Computed values

Task: estimate the HSE06+D3 result for smithsonite (ZnCO3) (R-3c).
Answer: elastic modulus C33 165 GPa, elastic modulus C44 46.9 GPa and elastic modulus C66 76.2 GPa

Task: estimate the r2SCAN+D3 result for EuF2 (Fm-3m).
Answer: elastic modulus C33 126 GPa, elastic modulus C44 31.8 GPa and elastic modulus C66 31.8 GPa
Measurements on it find a C44 of 29.91 GPa (single crystal).

Q: What does r²SCAN give for scheelite YLiF4?
A: The elastic modulus C33 is 173 GPa, the elastic modulus C44 is 41.8 GPa and the elastic modulus C66 is 23.1 GPa.
Measurements on it find a C33 of 156 GPa (tetragonal, single crystal, 298 K), a C44 of 40.9 GPa (single crystal) and a C66 of 17.7 GPa (single crystal).

Task: estimate the BLYP result for CsCl-type CsI.
Answer: elastic modulus C33 18.6 GPa, elastic modulus C44 1.9 GPa and elastic modulus C66 1.9 GPa
Experimentally, it has a C44 of 6.29 GPa (CsCl type, single crystal, 298 K).

Task: estimate the PBE+D3 result for cubic BiAgCs2Br6.
Answer: elastic modulus C33 41.8 GPa, elastic modulus C44 7.3 GPa and elastic modulus C66 7.3 GPa
In experiments on BiAgCs2Br6 (Fm-3m), the C44 is 10.1 GPa (single crystal, 293 K, Brillouin light scattering).

Task: estimate the rev-vdW-DF2 result for hexagonal HfB2.
Answer: elastic modulus C33 455 GPa, elastic modulus C44 264 GPa and elastic modulus C66 265 GPa

Q: What does PBE give for coloradoite (HgTe)?
A: The elastic modulus C33 is 44.0 GPa, the elastic modulus C44 is 19.3 GPa and the elastic modulus C66 is 19.3 GPa.
Measurements on it find a C44 of 21.1 GPa (single crystal).

Task: estimate the rVV10 result for brucite (MgO2H2).
Answer: elastic modulus C33 70.1 GPa, elastic modulus C44 26.2 GPa and elastic modulus C66 56.3 GPa
In experiments on it, the C33 is 46.3 GPa (brucite, trigonal, single crystal, 300 K, Brillouin scattering) and the C44 is 21.7 GPa (brucite, trigonal, single crystal, 300 K, Brillouin scattering).

Q: What does vdW-DF3-opt2 give for BaB6 (Pm-3m, no. 221)?
A: The elastic modulus C33 is 396 GPa, the elastic modulus C44 is 109 GPa and the elastic modulus C66 is 109 GPa.

Task: estimate the rVV10 result for Nb2CAs MAX phase.
Answer: elastic modulus C33 322 GPa, elastic modulus C44 152 GPa and elastic modulus C66 102 GPa

Q: What does PBE+D3 give for alpha-WB?
A: The elastic modulus C33 is 610 GPa, the elastic modulus C44 is 243 GPa and the elastic modulus C66 is 273 GPa.

Q: What does PBE give for B2 CsBr?
A: The elastic modulus C33 is 26.8 GPa, the elastic modulus C44 is 4.6 GPa and the elastic modulus C66 is 4.6 GPa.
Experiment gives it a C44 of 7.5 GPa (CsCl structure, single crystal, 298 K, adiabatic, ultrasonic).

Task: estimate the PBEsol result for WB4 (P63/mmc, no. 194).
Answer: elastic modulus C33 1002 GPa, elastic modulus C44 173 GPa and elastic modulus C66 220 GPa

Q: What does BLYP give for Sr (Fm-3m)?
A: The elastic modulus C33 is 13.6 GPa, the elastic modulus C44 is 12.8 GPa and the elastic modulus C66 is 12.8 GPa.
Measurements on it find a C44 of 9.9 GPa (from measured phonon spectra).

Task: estimate the BEEF-vdW result for Nb (Im-3m, no. 229).
Answer: elastic modulus C33 238 GPa, elastic modulus C44 19.3 GPa and elastic modulus C66 19.3 GPa
Experiment gives it a C44 of 29.4 GPa (single crystal, 77 K, ultrasonic pulse-echo).

Task: estimate the r²SCAN result for LuLiF4 (I41/a, no. 88).
Answer: elastic modulus C33 186 GPa, elastic modulus C44 43.9 GPa and elastic modulus C66 24.7 GPa

Task: estimate the HSE06 result for cubic perovskite MnTlCl3.
Answer: elastic modulus C33 60.6 GPa, elastic modulus C44 16.2 GPa and elastic modulus C66 16.2 GPa

Q: What does HSE06 give for diamond cubic Si (Fd-3m)?
A: The elastic modulus C33 is 169 GPa, the elastic modulus C44 is 81.5 GPa and the elastic modulus C66 is 81.5 GPa.
When it is measured, the C33 is 165.7 GPa (single crystal, literature standard; sample axes, axes 1 and 2 not cube axes) and the C44 is 79.59 GPa (diamond cubic, single crystal).

Task: estimate the revPBE result for Ca2N (R-3m, no. 166).
Answer: elastic modulus C33 51.0 GPa, elastic modulus C44 3.1 GPa and elastic modulus C66 34.7 GPa

Task: estimate the RPBE result for LiNaHSiB3O8 (P21/c, no. 14).
Answer: elastic modulus C33 114 GPa, elastic modulus C44 26.7 GPa and elastic modulus C66 25.5 GPa

Task: estimate the MS2 result for C11b WSi2.
Answer: elastic modulus C33 575 GPa, elastic modulus C44 211 GPa and elastic modulus C66 214 GPa
Experiment gives WSi2 (I4/mmm) a C33 of 552.3 GPa, a C44 of 211.6 GPa and a C66 of 217.5 GPa.

Q: What does rVV10 give for cattierite (CoS2)?
A: The elastic modulus C33 is 193 GPa, the elastic modulus C44 is 67.1 GPa and the elastic modulus C66 is 67.1 GPa.

Q: What does optB88-vdW give for marshite (CuI)?
A: The elastic modulus C33 is 51.6 GPa, the elastic modulus C44 is 20.4 GPa and the elastic modulus C66 is 20.4 GPa.
In experiments on it, the C44 is 18.2 GPa (sphalerite).

Q: What does HSE06+D3 give for strontianite (SrCO3) (Pnma)?
A: The elastic modulus C33 is 111 GPa, the elastic modulus C44 is 39.1 GPa and the elastic modulus C66 is 28.0 GPa.

Q: What does RPBE give for fluorite ThO2?
A: The elastic modulus C33 is 339 GPa, the elastic modulus C44 is 62.4 GPa and the elastic modulus C66 is 62.4 GPa.
In the lab, it shows a C44 of 79.43 GPa (single crystal).

Task: estimate the rev-vdW-DF2 result for η-Ni3Ti.
Answer: elastic modulus C33 375 GPa, elastic modulus C44 87.2 GPa and elastic modulus C66 106 GPa

Q: What does BEEF-vdW give for Al2Mn3Si3O12 garnet?
A: The elastic modulus C33 is 275 GPa, the elastic modulus C44 is 82.1 GPa and the elastic modulus C66 is 82.1 GPa.
Experiment gives it a C44 of 95 GPa (295 K, Brillouin scattering).

Q: What does BLYP give for B2 AlCo?
A: The elastic modulus C33 is 272 GPa, the elastic modulus C44 is 116 GPa and the elastic modulus C66 is 116 GPa.

Task: estimate the RPBE result for tongbaite (Cr3C2).
Answer: elastic modulus C33 469 GPa, elastic modulus C44 226 GPa and elastic modulus C66 230 GPa

Task: estimate the BLYP result for rock-salt CeS.
Answer: elastic modulus C33 168 GPa, elastic modulus C44 28.5 GPa and elastic modulus C66 28.5 GPa

Task: estimate the B3LYP result for chalcopyrite AlCuS2.
Answer: elastic modulus C33 108 GPa, elastic modulus C44 51.2 GPa and elastic modulus C66 49.3 GPa

Q: What does optB86b-vdW give for portlandite (CaO2H2)?
A: The elastic modulus C33 is 48.2 GPa, the elastic modulus C44 is 13.4 GPa and the elastic modulus C66 is 36.6 GPa.
Experimentally, CaO2H2 (P-3m1) has a C33 of 32.6 GPa (portlandite), a C44 of 11.4 GPa (single crystal, Brillouin scattering) and a C66 of 35 GPa (portlandite, single crystal, Brillouin spectroscopy).